DFT results

Calculations on monoclinic Al4AsSbBi2 (space group P2/m, No. 10) (pressurized to 2 GPa) with LDA yield a V/N of 21.9 Å³ per atom.
With HSE06, we obtain for Li4ZnCuAl2 (space group Cmmm) a V/N of 15.1 Å³ per atom.
Calculations on ScZr2MgN (space group P4/mmm) with LDA yield a V/N of 17.5 Å³ per atom.
When CsCd4As3 (P4/mmm) is measured, the volume is 27.29 Å³/atom (200 K, diffraction). With PBEsol, we obtain for tetragonal CsCd4As3 (space group P4/mmm, No. 123) a V/N of 26.9 Å³ per atom.
Calculations on cubic Cd3ZnO4 (space group P-43m, No. 215) with HSE06 yield a V/N of 15.1 Å³ per atom.
Calculations on Ir2Au5 (space group C2/m) with PET-OMAD-S (machine-learned potential) yield a V/N of 16.1 Å³ per atom.
Calculations on trigonal SnPbS2 (space group P-3m1, No. 164) with PET-MAD-S 1.6 (machine-learned potential) yield a V/N of 26.1 Å³ per atom.
Calculations on cubic Mg3Al (space group Fm-3m, No. 225) with PBEsol yield a V/N of 20.5 Å³ per atom.
Calculations on tetragonal sodium indate (space group I-42d, No. 122) with SCAN+rVV10 (remark: doubtful: it relaxed to a cell whose proportions differ from the given one's by over 8%) yield a V/N of 14.8 Å³ per atom.
Experimentally, FePt3 (Pm-3m) has a volume of 14.42 Å³/atom (diffraction). Calculations on L12 FePt3 (space group Pm-3m, No. 221) with HSE06 (remark: not the ground state) yield a V/N of 14.7 Å³ per atom.
With r2SCAN, we obtain for Mg2CdZnO4 (space group P-4m2) (+2% biaxial strain in the (001) plane) a V/N of 12.9 Å³ per atom.
Calculations on TiPdAu (space group I4mm) with MACE-MPA-0 (machine-learned potential) yield a V/N of 16.4 Å³ per atom.
With r2SCAN+rVV10, we obtain for monoclinic Cu2CdSiSSe3 (space group Cm, No. 8) (-1.6% uniaxial strain parallel to [100]) a V/N of 21.1 Å³ per atom.
Calculations on rhombohedral Ge7SSe5Te (space group R3m, No. 160) with PBEsol yield a V/N of 22.1 Å³ per atom.
Calculations on tetragonal MgZn2O3 (space group I4/mmm, No. 139) ((001) biaxial strain, ε = +1.6%) with MS-B86bl yield a V/N of 10.1 Å³ per atom.
Calculations on Al2Se5 (space group I4/m) (-1% biaxial strain in the (001) plane) with r2SCAN yield a V/N of 24.8 Å³ per atom.
Experimentally, PbS (Fm-3m) at ambient pressure has a volume of 25.91 Å³/atom (150 K, diffraction). With LDA, we obtain for monoclinic lead sulfide (space group P21/m, No. 11) (pressurized to 6 GPa) a V/N of 23.6 Å³ per atom.
With PET-OMAD-S (machine-learned potential), we obtain for KRhO2 (space group P63/mmc) a V/N of 12.3 Å³ per atom.
Calculations on rhombohedral CsSnSb (space group R3m, No. 160) with vdW-DF2 yield a V/N of 46.6 Å³ per atom.
With HSE06, we obtain for monoclinic MgZnHf4In6 (space group C2/m, No. 12) a V/N of 21.0 Å³ per atom.
With PET-OMat-S (machine-learned potential), we obtain for tetragonal ZrTi2W (space group P4/mmm, No. 123) a V/N of 18.3 Å³ per atom.
With HSE06, we obtain for monoclinic LiCa2La3Co3Cu3 (space group C2, No. 5) a V/N of 22.1 Å³ per atom.
Calculations on PbLa2TiO6 (space group P21/c) with PBEsol yield a V/N of 14.4 Å³ per atom.
With r2SCAN, we obtain for cubic FeIr7 (space group Fm-3m, No. 225) (pressurized to 10 GPa) (remark: not the ground state) a V/N of 13.7 Å³ per atom.